First-principles data

When HgSnSe₂ (P3m1) (at: M) is calculated with r²SCAN+rVV10, harmonic, the minimum optical phonon frequency at q = 0 (r2SCAN, imaginary given as negative) is 8 1/cm, the r2SCAN maximum zone-center phonon frequency without the nonanalytic correction is 198 1/cm, the lowest cell-doubling phonon frequency (r2SCAN, negative if imaginary) is -12 1/cm, the highest lattice vibrational frequency from the r2SCAN meta-GGA is 200 1/cm and the r2SCAN minimum phonon frequency at M (imaginary modes shown as negative) is -12 1/cm.
When LiLu₂AgMg₈S₁₂ (C2) (element: Ag) is calculated with r²SCAN, harmonic, the minimum optical phonon frequency at q = 0 (r2SCAN, imaginary given as negative) is 59 1/cm, the r2SCAN maximum zone-center phonon frequency without the nonanalytic correction is 392 1/cm, the lowest cell-doubling phonon frequency (r2SCAN, negative if imaginary) is 43 1/cm, the frequency of the leading phonon instability in r²SCAN (negative, 0 if no mode is unstable) is 0 1/cm, the highest lattice vibrational frequency from the r2SCAN meta-GGA is 393 1/cm and the mean phonon wavenumber at the r²SCAN level is 207 1/cm.
We ran r²SCAN, harmonic on silicon dioxide (R-3c) and found that its minimum optical phonon frequency at q = 0 (r2SCAN, imaginary given as negative) is 84 1/cm, its r2SCAN maximum zone-center phonon frequency without the nonanalytic correction is 1215 1/cm, its lowest cell-doubling phonon frequency (r2SCAN, negative if imaginary) is 79 1/cm, its frequency of the leading phonon instability in r²SCAN (negative, 0 if no mode is unstable) is 0 1/cm, its highest lattice vibrational frequency from the r2SCAN meta-GGA is 1257 1/cm and its mean phonon wavenumber at the r²SCAN level is 568 1/cm. In the lab, SiO2 (P42/mnm) shows a highest zone-centre phonon of 966.2 cm⁻¹ (Raman).
When Li3OF (R-3c) is calculated with r²SCAN, harmonic, the minimum optical phonon frequency at q = 0 (r2SCAN, imaginary given as negative) is -142 1/cm, the r2SCAN maximum zone-center phonon frequency without the nonanalytic correction is 670 1/cm, the lowest cell-doubling phonon frequency (r2SCAN, negative if imaginary) is -106 1/cm, the frequency of the leading phonon instability in r²SCAN (negative, 0 if no mode is unstable) is -142 1/cm and the highest lattice vibrational frequency from the r2SCAN meta-GGA is 763 1/cm.
We ran harmonic phonons (r²SCAN, with PBEsol+U's Born charges) on calcium manganate (Pnma) and found that its minimum optical phonon frequency at q = 0 (r2SCAN, imaginary given as negative) is 151 1/cm, its r2SCAN maximum zone-center phonon frequency without the nonanalytic correction is 778 1/cm, its lowest cell-doubling phonon frequency (r2SCAN, negative if imaginary) is 106 1/cm, its frequency of the leading phonon instability in r²SCAN (negative, 0 if no mode is unstable) is 0 1/cm, its highest lattice vibrational frequency from the r2SCAN meta-GGA is 781 1/cm and its mean phonon wavenumber at the r²SCAN level is 366 1/cm.
When Li₃MgNiO₂F₃ (P4/nmm) is calculated with harmonic phonons (r²SCAN, with PBEsol+U's Born charges), the minimum optical phonon frequency at q = 0 (r2SCAN, imaginary given as negative) is 74 1/cm, the r2SCAN maximum zone-center phonon frequency without the nonanalytic correction is 658 1/cm, the lowest cell-doubling phonon frequency (r2SCAN, negative if imaginary) is 31 1/cm and the highest lattice vibrational frequency from the r2SCAN meta-GGA is 692 1/cm.
We ran r²SCAN+rVV10, harmonic on ScRuNOF₆ (Aea2) and found that its minimum optical phonon frequency at q = 0 (r2SCAN, imaginary given as negative) is 28 1/cm, its r2SCAN maximum zone-center phonon frequency without the nonanalytic correction is 2056 1/cm, its lowest cell-doubling phonon frequency (r2SCAN, negative if imaginary) is 19 1/cm, its frequency of the leading phonon instability in r²SCAN (negative, 0 if no mode is unstable) is 0 1/cm, its highest lattice vibrational frequency from the r2SCAN meta-GGA is 2079 1/cm and its mean phonon wavenumber at the r²SCAN level is 370 1/cm.
When Ba2H3I (P-3m1) (element: H) is calculated with r²SCAN, harmonic, the minimum optical phonon frequency at q = 0 (r2SCAN, imaginary given as negative) is 65 1/cm, the r2SCAN maximum zone-center phonon frequency without the nonanalytic correction is 866 1/cm, the lowest cell-doubling phonon frequency (r2SCAN, negative if imaginary) is 37 1/cm, the frequency of the leading phonon instability in r²SCAN (negative, 0 if no mode is unstable) is 0 1/cm, the highest lattice vibrational frequency from the r2SCAN meta-GGA is 949 1/cm and the mean phonon wavenumber at the r²SCAN level is 398 1/cm.
We ran r²SCAN, harmonic on Ta₂Nb₄PtAl (Pmmm) and found that its minimum optical phonon frequency at q = 0 (r2SCAN, imaginary given as negative) is 50 1/cm, its r2SCAN maximum zone-center phonon frequency without the nonanalytic correction is 307 1/cm, its lowest cell-doubling phonon frequency (r2SCAN, negative if imaginary) is -63 1/cm, its frequency of the leading phonon instability in r²SCAN (negative, 0 if no mode is unstable) is -63 1/cm and its highest lattice vibrational frequency from the r2SCAN meta-GGA is 310 1/cm.
We ran r²SCAN+rVV10, harmonic on silver tetraiodozincate (Fd-3m) (element: Ag) and found that its minimum optical phonon frequency at q = 0 (r2SCAN, imaginary given as negative) is 20 1/cm, its r2SCAN maximum zone-center phonon frequency without the nonanalytic correction is 159 1/cm, its lowest cell-doubling phonon frequency (r2SCAN, negative if imaginary) is 16 1/cm, its frequency of the leading phonon instability in r²SCAN (negative, 0 if no mode is unstable) is 0 1/cm, its highest lattice vibrational frequency from the r2SCAN meta-GGA is 177 1/cm and its mean phonon wavenumber at the r²SCAN level is 79 1/cm.
When Ba₂PI (R-3m) (element: Ba) is calculated with r²SCAN+rVV10, harmonic, the minimum optical phonon frequency at q = 0 (r2SCAN, imaginary given as negative) is 61 1/cm, the r2SCAN maximum zone-center phonon frequency without the nonanalytic correction is 211 1/cm, the lowest cell-doubling phonon frequency (r2SCAN, negative if imaginary) is 34 1/cm, the frequency of the leading phonon instability in r²SCAN (negative, 0 if no mode is unstable) is 0 1/cm, the highest lattice vibrational frequency from the r2SCAN meta-GGA is 248 1/cm and the mean phonon wavenumber at the r²SCAN level is 104 1/cm.
We ran r²SCAN, harmonic on ZnAl₃ZrN₅ (R3m) and found that its minimum optical phonon frequency at q = 0 (r2SCAN, imaginary given as negative) is 95 1/cm, its r2SCAN maximum zone-center phonon frequency without the nonanalytic correction is 841 1/cm, its lowest cell-doubling phonon frequency (r2SCAN, negative if imaginary) is 50 1/cm, its frequency of the leading phonon instability in r²SCAN (negative, 0 if no mode is unstable) is 0 1/cm, its highest lattice vibrational frequency from the r2SCAN meta-GGA is 869 1/cm and its mean phonon wavenumber at the r²SCAN level is 449 1/cm.
We ran r²SCAN, harmonic on Li₅Sr₂Mg₂O₂F₉ (P4mm) and found that its minimum optical phonon frequency at q = 0 (r2SCAN, imaginary given as negative) is 22 1/cm, its r2SCAN maximum zone-center phonon frequency without the nonanalytic correction is 677 1/cm, its lowest cell-doubling phonon frequency (r2SCAN, negative if imaginary) is 13 1/cm, its frequency of the leading phonon instability in r²SCAN (negative, 0 if no mode is unstable) is 0 1/cm, its highest lattice vibrational frequency from the r2SCAN meta-GGA is 747 1/cm and its mean phonon wavenumber at the r²SCAN level is 306 1/cm.
When MgO2 (I4/mcm) is calculated with r²SCAN, harmonic, the minimum optical phonon frequency at q = 0 (r2SCAN, imaginary given as negative) is 278 1/cm, the r2SCAN maximum zone-center phonon frequency without the nonanalytic correction is 921 1/cm, the lowest cell-doubling phonon frequency (r2SCAN, negative if imaginary) is 153 1/cm, the frequency of the leading phonon instability in r²SCAN (negative, 0 if no mode is unstable) is 0 1/cm, the highest lattice vibrational frequency from the r2SCAN meta-GGA is 921 1/cm and the mean phonon wavenumber at the r²SCAN level is 417 1/cm.
We ran r²SCAN, harmonic on SrCa₃Al₃Si₅ (P3m1) and found that its minimum optical phonon frequency at q = 0 (r2SCAN, imaginary given as negative) is 68 1/cm, its r2SCAN maximum zone-center phonon frequency without the nonanalytic correction is 463 1/cm, its lowest cell-doubling phonon frequency (r2SCAN, negative if imaginary) is 35 1/cm, its frequency of the leading phonon instability in r²SCAN (negative, 0 if no mode is unstable) is 0 1/cm, its highest lattice vibrational frequency from the r2SCAN meta-GGA is 463 1/cm and its mean phonon wavenumber at the r²SCAN level is 214 1/cm.
We ran r²SCAN, harmonic on ZrSn2O6 (Cmmm) and found that its minimum optical phonon frequency at q = 0 (r2SCAN, imaginary given as negative) is 63 1/cm, its r2SCAN maximum zone-center phonon frequency without the nonanalytic correction is 797 1/cm, its lowest cell-doubling phonon frequency (r2SCAN, negative if imaginary) is 38 1/cm, its frequency of the leading phonon instability in r²SCAN (negative, 0 if no mode is unstable) is 0 1/cm, its highest lattice vibrational frequency from the r2SCAN meta-GGA is 798 1/cm and its mean phonon wavenumber at the r²SCAN level is 373 1/cm.